Simulation summary

1. monoclinic AsS₂ (No. 4): r2SCAN+D3(BJ) lattice parameter along the a axis 7.161 Å, unit-cell edge length b 10.02 Å, unit-cell edge length c 7.921 Å, β (conventional cell) 106.2 deg; vs measured: a = 7.916, b = 9.937, c = 7.118 Å (on the paper's own axes)
2. tetragonal Mn₃FeAl₄ intermetallic (No. 123): DFT (PBEsol) lattice parameter along the a axis 2.830 Å, unit-cell edge length c 12.20 Å
3. 4H-lead diiodide, Bi substitutional on Pb, 12.5% Bi: r2SCAN+D3(BJ) lattice parameter along the a axis 4.647 Å, unit-cell edge length c 13.91 Å, mean dopant-site bond length (CN = 6) 3.215 Å, change in average atomic volume 0.784 %
4. orthorhombic zirconium aluminum antimonide Zr₅Al₂Sb (No. 69), Pb substitutional on Sb, 1 in 4: r2SCAN meta-GGA lattice parameter along the a axis 10.40 Å, unit-cell edge length b 10.40 Å, unit-cell edge length c 12.60 Å, mean dopant-site bond length (CN = 10) 3.075 Å, change in average atomic volume 0.527 %
5. cubic yttrium scandium oxide Y₃ScO (No. 221): r2SCAN meta-GGA lattice parameter along the a axis 4.875 Å
6. triclinic Sn₃Ge₃STe₅ (No. 1): DFT (PBEsol) lattice parameter along the a axis 4.249 Å, unit-cell edge length b 7.482 Å, unit-cell edge length c 11.26 Å
7. Cd2Zn3O5 (Imm2): r2SCAN meta-GGA lattice parameter along the a axis 3.325 Å, unit-cell edge length b 16.77 Å, unit-cell edge length c 4.804 Å
8. tetragonal Y₂Co₂Zn intermetallic (No. 127), Li substitutional on Zn, 1 in 6: r2SCAN meta-GGA lattice parameter along the a axis 7.003 Å, unit-cell edge length c 3.945 Å, mean dopant-site bond length (CN = 4) 2.947 Å, change in average atomic volume 5.972 %
9. RbSnTe2S (P-1): r2SCAN meta-GGA lattice parameter along the a axis 7.599 Å, unit-cell edge length b 7.632 Å, unit-cell edge length c 7.876 Å, density 4.350 g/cm³, average nearest-neighbor distance 2.742 Å, min. internuclear distance 2.452 Å
10. Hf5In2, (100) film, about 13 Å thick ({211} on the underlying cubic axes): DFT (PBEsol) lattice parameter along the a axis 3.102 Å, unit-cell edge length b 7.642 Å, average nearest-neighbor distance 2.989 Å, geometric thickness (center to center of the outermost atoms) 11.28 Å
11. tetragonal Ag₇Cu₃ intermetallic (No. 123): r2SCAN meta-GGA lattice parameter along the a axis 2.880 Å, unit-cell edge length c 18.73 Å, density 10.10 g/cm³, average nearest-neighbor distance 2.715 Å, min. internuclear distance 2.458 Å
12. hexagonal Ti₅Sn₃ intermetallic (No. 193), Mn substitutional on Sn, 1 in 12: r2SCAN meta-GGA lattice parameter along the a axis 8.001 Å, unit-cell edge length c 5.407 Å, mean dopant-site bond length (CN = 11) 2.778 Å, change in average atomic volume -1.403 %
13. L12 TaCo₃, Re substitutional on Co, 1 in 24: DFT (PBEsol) lattice parameter along the a axis 3.607 Å, mean dopant-site bond length (CN = 12) 2.589 Å, change in average atomic volume 1.633 %
14. tetragonal TiNb intermetallic (No. 129): r2SCAN meta-GGA lattice parameter along the a axis 3.284 Å, unit-cell edge length c 6.517 Å, density 6.652 g/cm³, average nearest-neighbor distance 2.813 Å, min. internuclear distance 2.802 Å
15. tetragonal copper iron diselenide (No. 111): DFT (PBEsol) lattice parameter along the a axis 5.347 Å, unit-cell edge length c 5.324 Å
16. monoclinic titanium trisulphide (No. 11), Sc substitutional on Ti, 1 in 8: r2SCAN+D3(BJ) lattice parameter along the a axis 5.000 Å, unit-cell edge length b 3.400 Å, unit-cell edge length c 8.851 Å, mean dopant-site bond length (CN = 8) 2.625 Å, change in average atomic volume 1.578 %
17. monoclinic lanthanum rhodium cobalt boride LaRh₂CoB (No. 10), Fe substitutional on Co, 1 in 6: DFT (PBEsol) lattice parameter along the a axis 4.062 Å, unit-cell edge length b 4.213 Å, unit-cell edge length c 4.213 Å, mean dopant-site bond length (CN = 2) 2.057 Å, change in average atomic volume 0.273 %
18. cubic Ag₃AsSe₄ (No. 215), S substitutional on Se, 1 in 16: r2SCAN meta-GGA lattice parameter along the a axis 5.921 Å, mean dopant-site bond length (CN = 4) 2.459 Å, change in average atomic volume -0.832 %
19. orthorhombic beryllium silicon nitride, Bi substitutional on Be, 1 in 8: HSE06 hybrid DFT lattice parameter along the a axis 5.074 Å, unit-cell edge length b 5.901 Å, unit-cell edge length c 4.803 Å, mean dopant-site bond length (CN = 4) 2.293 Å, change in average atomic volume 8.557 %
20. Ca3MgPd8 (R3m), Hf substituting for Ca (next to 3 Ca, 1 Mg and 12 Pd), 1 in 12: r2SCAN meta-GGA lattice parameter along the a axis 5.363 Å, unit-cell edge length c 26.35 Å, mean dopant-site bond length (CN = 16) 3.164 Å, change in average atomic volume -0.557 %
21. GdNiP (P63/mmc), Al substituting for Ni, 1 in 12: DFT (PBEsol) lattice parameter along the a axis 3.884 Å, unit-cell edge length c 15.55 Å, mean dopant-site bond length (CN = 3) 2.331 Å, change in average atomic volume 1.205 %
22. ZrBr2I2 (P-1), V substituting for Zr, 1 in 6: r2SCAN+D3(BJ) lattice parameter along the a axis 6.974 Å, unit-cell edge length b 7.661 Å, unit-cell edge length c 7.660 Å, mean dopant-site bond length (CN = 2) 2.323 Å, change in average atomic volume -1.640 %
23. tetragonal Zr₂ZnPd₈Ag intermetallic (No. 107), far pair: r2SCAN meta-GGA lattice parameter along the a axis 5.716 Å, unit-cell edge length c 23.19 Å, shortest Zn–Zn distance 5.584 Å
24. monoclinic barium calcium iridium oxide BaCaIr₂O₈ (No. 5): r2SCAN meta-GGA (remark: doubtful: the cell's symmetry or starting geometry may have kept it from a lower structure) lattice parameter along the a axis 7.276 Å, unit-cell edge length b 9.126 Å, β (conventional cell) 115.0 deg